GGA-PBEsol run on Cu2USr2S5 (C2/m, no. 12), (010) face, 3.9 Å thick finished: highest spin magnetic moment among all atomic sites = 1.750 μ_B
r2SCAN+rVV10 run on BiMnCuSe3 (P21/m, no. 11), (010) face, 3.9 Å thick (remark: not the ground state) finished: highest spin magnetic moment among all atomic sites = 4.414 μ_B
HLE16 run on Rb2PuCl6 (P-3m1) finished: highest spin magnetic moment among all atomic sites = 5.019 μ_B
PBE0-1/3 run on Ba4GeBr4 (C2/m, no. 12), neutral germanium on the bromine site (5-fold site), calculated in a cell of 27 atoms finished: highest spin magnetic moment among all atomic sites = 0.548 μ_B
HSE run on holmium oxyfluoride (HoOF) (R-3m, no. 166), (10-11) face, 9.7 Å thick finished: highest spin magnetic moment among all atomic sites = 3.939 μ_B
GGA-PBEsol run on CoSc2Mg (P4/mmm, no. 123), (110) face, 6.6 Å thick finished: highest spin magnetic moment among all atomic sites = 0.000 μ_B
HSE run on CaPS3 (P21/c, no. 14), antimony at the sulfur position (site 2 of 3), 1/24 substitution (remark: doubtful: differences from other cells or methods may come from unequal k-meshes, smearings or other settings) finished: highest spin magnetic moment among all atomic sites = 0.287 μ_B
v2-sregTM run on GdInO3 (Pnma) finished: highest spin magnetic moment among all atomic sites = 6.795 μ_B
OFR2 run on CrInBF6 (P1, no. 1) finished: highest spin magnetic moment among all atomic sites = 3.634 μ_B
HSE run on MgNiN (P4/mmm), (110) surface, 11.0 Å film (remark: doubtful) finished: highest spin magnetic moment among all atomic sites = 0.878 μ_B
vdW-DF2 run on MnO2 (Fd-3m) (remark: not the ground state) finished: highest spin magnetic moment among all atomic sites = 2.735 μ_B [observed: MnO2 (P42/mnm): ordered moment = 2.34 μB (for Mn)]
AM05 run on NiCo (Pnma, no. 62), (001) face, 9.9 Å thick finished: highest spin magnetic moment among all atomic sites = 1.963 μ_B
DSH run on MgTe (R-3m), neutral F interstitial, 28-atom cell finished: highest spin magnetic moment among all atomic sites = 0.095 μ_B
PBE0 run on Cd3MgTe4 (I-42m, no. 121), gallium at the cadmium position (site 1 of 2), 1/12 substitution finished: highest spin magnetic moment among all atomic sites = 0.216 μ_B
GGA-PBEsol run on Bi2FeF8 (C2/m, no. 12), (010) face, 11.0 Å thick finished: highest spin magnetic moment among all atomic sites = 3.442 μ_B
r²SCAN run on NpNaCO5 (Pmn21, no. 31) finished: highest spin magnetic moment among all atomic sites = 1.556 μ_B
HSE run on IrHfSr2O6 (C2/m, no. 12) finished: highest spin magnetic moment among all atomic sites = 0.590 μ_B
WC run on V2ZnO4 (R3m, no. 160) finished: highest spin magnetic moment among all atomic sites = 1.908 μ_B [observed: V2ZnO4 (Fd-3m): ordered moment = 0.65 μB (for V, in the slightly tetragonal phase below 51 K, at 1.8 K, by neutron diffraction, on a powder)]
HSE12s run on MnCa5P4 (Cm, no. 8) (remark: not the ground state) finished: highest spin magnetic moment among all atomic sites = 4.496 μ_B
GAM run on RhLiKF6 (P312, no. 149) finished: highest spin magnetic moment among all atomic sites = 0.690 μ_B
PBEsol+SOC run on FeNa2Se2 (Ibam, no. 72) (remark: not the ground state) finished: highest spin magnetic moment among all atomic sites = 3.218 μ_B, maximum absolute local orbital moment = 0.089 μ_B
r²SCAN run on Mn2ZrWO8 (Cmmm), (010) surface, 10.5 Å film (remark: not the ground state) finished: highest spin magnetic moment among all atomic sites = 3.484 μ_B
HSE run on ferric oxide (Fe2O3), thin (100)-oriented layer, thickness ≈ 10 Å, Al substituted for the outermost Fe finished: highest spin magnetic moment among all atomic sites = 0.965 μ_B
r2SCAN+rVV10 run on VTa2O6 (C2/m, no. 12), (010) face, 5.6 Å thick finished: highest spin magnetic moment among all atomic sites = 2.343 μ_B